Simulation summary

crystal	space group	case	functional	remark	result	lab value
Y2Cu3	Cmcm	-	r²SCAN	-	mass density 6.24 g/cm^3; decomposition energy ΔE_d (compound minus competing phases) 16 meV/atom; cohesive energy of the solid 4.21 eV per atom; electronic DOS g(E_F) 0.60 per eV per atom	-
rhombohedral Zr3N2	No. 167	(01-12)-oriented surface	r²SCAN+rVV10	-	work function 3.0 eV	-
cubic Y4Ge3	No. 220	-	r²SCAN+rVV10	-	mass density 5.56 g/cm^3; decomposition energy ΔE_d (compound minus competing phases) -31 meV/atom; cohesive energy of the solid 5.25 eV per atom; electronic DOS g(E_F) 0.06 per eV per atom	-
rhombohedral La3ScO6	No. 148	-	HSE06	-	E_form -3.6 eV per atom	-
monoclinic barium diselenide	No. 15	-	r²SCAN+rVV10	-	E_form -1.6 eV per atom	-
tetragonal CaCu6Ge2	No. 123	-	r²SCAN+rVV10	-	particle elongation (Gibbs–Wulff construction) 1; flatness of the Wulff construction 1.233; area fraction of the dominant facet family in the Wulff shape 23 %; area-averaged γ of the equilibrium crystal shape (ECS) 1.46 J m-2; 5 nm particle formation energy -0.020 eV per atom; sphericity (Wulff construction) 0.97	-
tetragonal gadolinium orthoniobate	-	-	r²SCAN, with HSE06's ε∞	-	max. Gamma-point phonon frequency (incl. LO/TO splitting) 838 1/cm	-
orthorhombic Hf3Co	No. 63	single nickel impurity atom	r²SCAN	-	Ni solution enthalpy -1.06 eV; dissolution energy of nickel at saturation -0.06 eV; misfit volume of Ni -0.2 Å^3	-
trigonal Y2N	No. 164	-	r²SCAN	-	mean atomic volume 21 A^3/atom	-
monoclinic Ti6C5	No. 12	neutral vacancy on the C sublattice	r²SCAN	-	vacancy formation energy of the most electronegative element 1.88 eV; change in net magnetic moment per vacancy 0.00 μB	-
tetragonal Ba8Ca3Nb5O24	No. 139	-	r²SCAN	-	magnetic moment per atom 0.0 μB per atom	-
defect chalcopyrite ZnGa2Se4	I-4	-	G0W0 from r²SCAN (with r²SCAN's spin-orbit coupling added)	-	theoretical spin-orbit-corrected G0W0 minimum direct gap 2.81 eV; theoretical minimum direct gap minus fundamental gap from G0W0 with spin-orbit coupling 0.00 eV	-
tetragonal Ag2ZnSiTe4	No. 82	-	r²SCAN, at 300 K with vibrations	-	V(300 K) from r2SCAN with phonon contributions 30.16 A^3/atom	-
monoclinic Y2MnFeO6	No. 14	-	r²SCAN	-	E_form -2.9 eV per atom	-
calcite-type InBO3	R-3c	start: r²SCAN	G0W0 from r²SCAN	-	smallest direct energy gap from single-shot GW with r²SCAN orbitals and eigenvalues 6.07 eV; lowest direct bandgap relative to the fundamental bandgap (one-shot GW from r2SCAN) 0.50 eV	-
triclinic Li5Cu2Ni3O10	No. 2	-	r²SCAN	-	mass density 4.94 g/cm^3; decomposition energy ΔE_d (compound minus competing phases) 52 meV/atom; cohesive energy of the solid 4.32 eV per atom	-
tetragonal europium(III) oxybromide	No. 129	-	r²SCAN	-	mean atomic volume 22 A^3/atom	volume = 20.57 Å³/atom (diffraction)
PtGeS	Pca21	-	HSE06	-	valence-band N_v*K* at the HSE06 level 3.3; hole mass m_h along the lowest-mass direction with the HSE06 hybrid functional 0.31 m_e; HSE06-calculated hole mass m_h along the highest-mass direction 0.70 m_e; smallest HSE06-calculated vertical energy distance from the hole band to the next band near the VB edge 0.10 eV; assured hole Fermi surface complexity factor (HSE06) 3.0; assured HSE06 hole DOS effective mass 0.88 m_e	-
hexagonal Ag2Ga	No. 189	-	r²SCAN+rVV10	-	mass density 9.60 g/cm^3; decomposition energy ΔE_d (compound minus competing phases) -3 meV/atom; cohesive energy of the solid 3.14 eV per atom; electronic DOS g(E_F) 0.30 per eV per atom	-
tetragonal Ta2Rh5Ge	No. 123	-	r²SCAN	-	mean formation energy of a set of vacancies 1.21 eV	-
CO2	R-3c	(11-23) surface	r²SCAN	-	surface formation energy 0.0 J m-2	-
orthorhombic SrAcRh	No. 59	-	r²SCAN	-	bulk modulus 22 GPa	-
orthorhombic lanthanum dititanate	No. 36	(010)-oriented surface	the study of adsorption in HSE06+D4 (starting from r²SCAN's structures)	-	ΔE_ads(OH) at the HSE06-D4 level 2.223 eV	-
SrMo5O8	P21/c	(011) surface	RPBE	-	H2O adsorption energy (RPBE) -0.87 eV	-
monoclinic NaMgBO3	No. 15	-	r²SCAN	-	particle elongation (Gibbs–Wulff construction) 1.1; flatness of the Wulff construction 1.505; area fraction of the dominant facet family in the Wulff shape 25 %; area-averaged γ of the equilibrium crystal shape (ECS) 1.05 J m-2; 5 nm particle formation energy -2.534 eV per atom; sphericity (Wulff construction) 0.92	-
Cd2Ta2O7	Fd-3m	-	derived from HSE06, and from the study of doping limits (r²SCAN, against HSE06's band edges)	-	Fermi energy range ΔE_F between the two doping limits 2.33 eV	-
Er2CI2	P-3m1	-	HSE06	-	mass density 6.99 g/cm^3; decomposition energy ΔE_d (compound minus competing phases) -11 meV/atom	-
cubic NbBO4	No. 216	-	HSE06	-	E_form -2.6 eV per atom	-
hexagonal SrAl5	No. 191	-	r²SCAN	-	magnetic moment per atom 0.0 μB per atom	-
rhombohedral PtSi64	No. 166	Cu in an interstitial position	r²SCAN	-	excess volume of the cell with one added Cu atom over the pristine cell 6.0 Å^3; change in total magnetic moment of the cell on adding one Cu atom 0.00 μB	-
triclinic Lu17PtAl6O36	No. 1	-	r²SCAN	-	mean atomic volume 12 A^3/atom	-
orthorhombic SmCrGeO5	No. 55	neutral vacancy on the O sublattice	r²SCAN+U	4f moments left out	change in net magnetic moment per vacancy 0.00 μB	-